Simulation summary

Calculations on Cu3NiLa2 (space group Pmm2) with r2SCAN yield a cell volume per atom of 20.2 A^3/atom.

With r2SCAN, we obtain for PtIn (space group P63/mmc) a cell volume per atom of 20.3 A^3/atom.

Calculations on IrScB2 (space group Pnma) with r2SCAN yield a cell volume per atom of 11.3 A^3/atom.

Calculations on Mn4SrO8 (space group P-1) with r2SCAN+U yield a cell volume per atom of 12.0 A^3/atom.

With r2SCAN+rVV10, we obtain for Cu2BiTlO4 (space group Imm2) a cell volume per atom of 13.9 A^3/atom.

With r2SCAN, we obtain for Hf2Ca2Ge2O (space group I4/mmm) a cell volume per atom of 20.9 A^3/atom.

Calculations on Ga2Cu2Y (space group I4/mmm) with r2SCAN yield a cell volume per atom of 16.9 A^3/atom.

With r2SCAN, we obtain for scheelite WCaO4 a cell volume per atom of 13.0 A^3/atom. As measured, it has a volume of 13.04 Å³/atom (298 K, diffraction).